First-principles data

Ag3Bi (Pm-3m) by PET-OMAD-S (machine-learned potential) -> mean atomic volume 19.6 Å3/atom
MoAl5 (P6322) by LAK -> mean atomic volume 15.3 Å3/atom; vs experiment: volume 15.43 Å³/atom (diffraction)